Within DFT (r2SCAN), a neutral Ni-on-Pd antisite in PdNi7 (Fm-3m) (32-atom cell) (remark: doubtful) is found to have a net μ_spin per cell of 24.04 μ_B. Within hybrid DFT (HSE06), AlSb (P42/mnm) is found to have a V/N of 30.9 A^3/atom. Experiment gives AlSb (F-43m) a volume of 28.86 Å³/atom (diffraction). Cu substituting for Zn (6-fold site) in NiZn2O4 (Imma) (1 in 8) was studied in DFT (LDA) (remark: doubtful: it includes the strain energy of another functional's geometry), where its substitutional energy equals 1.76 eV. Within SCAN+rVV10, ordered GaP0.2As0.8(100) (I-4m2) (7.9 Å film) (remark: doubtful: it includes the strain energy of another functional's geometry) is found to have a γ_surf of 0.83 J m-2. Within HISS, TaMoNiAl(110) (F-43m) (6.5 Å film) is found to have a calculated bandgap of 0.00 eV. Na2ZnPH(100) (P21/m) (17.9 Å film) was studied in DFT (r2SCAN), where its γ_surf equals 0.31 J m-2. Ta at the In position in Nb3In (Pm-3n) (1 in 8) was studied in DFT-PBEsol, where its substitutional energy equals -0.59 eV. Within DFT-PBEsol, a slab model of the (101) surface of MnFe2Al3 (about 8 Å thick ({310} on the underlying cubic axes), with Ga for the outermost Al) (remark: doubtful) is found to have a net magnetic moment μ of 0.74 μB/atom. Within DFT-PBEsol, Cd2Zn3S2Se3 (R3m) is found to have a bulk modulus B0 of 62 GPa. NbTa7Mo (Imm2) was studied in DFT-PBEsol, where its density of electronic states g(E) within roughly 0.4 eV on either side of the Fermi level equals 1.193 states/eV per atom, its polycrystalline shear modulus in the Voigt-Reuss-Hill approximation equals 70.75 GPa, its Hill-averaged Young's modulus equals 190.9 GPa, its maximum zone-centre phonon frequency ω_max of the modelled cell equals 195.5 cm⁻¹, its enthalpy of mixing ΔH_mix from the I4/mmm end members NbMo8 and NbTa8 equals -38.32 meV/atom and its isotropic Poisson ratio (VRH) equals 0.349. La3CoBi (R-3m) was studied in DFT (r2SCAN), where its calculated bandgap equals 0.00 eV. ZrTi3N (Pm-3m) was studied in HSEsol, where its density of electronic states g(E) within roughly 0.4 eV on either side of the Fermi level equals 0.736 states/eV per atom. Within hybrid DFT (HSE06), Cu3InTiSe4 (P-43m) is found to have a calculated bandgap of 2.13 eV. Within DFT-PBEsol, Cu4C4N4SeS3 (Cm) (remark: doubtful) is found to have a CBM effective mass of 0.82 m0. Within DFT-PBEsol, Ir at the Si position in reidite (ZrSiO4) (I41/a) (12.5% Ir) is found to have a net μ_spin per cell of 0.999 μ_B and a largest single-site spin moment (m_max) of 0.593 μ_B. Within rMS-RPBEl, Na at the vanadium position in AlB2-type VB2 (1 in 8) (remark: doubtful: it includes the strain energy of another functional's geometry) is found to have a substitutional energy of 3.77 eV. Within DFT-PBEsol, HfTa3C2 (P63/mmc) is found to have a density of electronic states g(E) within roughly 0.4 eV on either side of the Fermi level of 0.590 states/eV per atom. Within optB86b-vdW, SrSnS2 (P21/m) is found to have a calculated smallest direct gap of 0.674 eV. Within r²SCAN+SOC, Ta at the Pt position in sudovikovite (PtSe2) (1 in 18) is found to have a density of electronic states g(E) within roughly 0.4 eV on either side of the Fermi level of 0.262 states/eV per atom. A neutral missing Ga atom (site 1 of 2) in In3Ga2Al3N8 (Cmm2) (32-atom cell, from the pure elements) was studied in mBEEF (remark: doubtful: it includes the strain energy of another functional's geometry), where its defect formation energy equals 5.71 eV. Ti substituting for Y in ThSi2-type YSi2 (I41/amd) (1 in 10) was studied in hybrid DFT (HSE06), where its density of electronic states g(E) within roughly 0.4 eV on either side of the Fermi level equals 0.353 states/eV per atom. Sb at the Mg position (4-fold site) in ordered inverse spinel Mg2TiO4 (1 in 8) was studied in DFT-PBEsol, where its substitutional energy equals 5.49 eV. Within DFT-PBEsol, Mn2Fe2Co(10-11) (R-3m) (8.4 Å film) (remark: doubtful) is found to have a net magnetic moment μ of 0.83 μB/atom. Within PBEsol+SOC, CrPt12Pd3 (P4/mmm) is found to have a density of electronic states g(E) within roughly 0.4 eV on either side of the Fermi level of 1.345 states/eV per atom, a largest single-site spin moment (m_max) of 2.469 μ_B and a magnitude of the largest atomic orbital magnetic moment of 0.204 μ_B.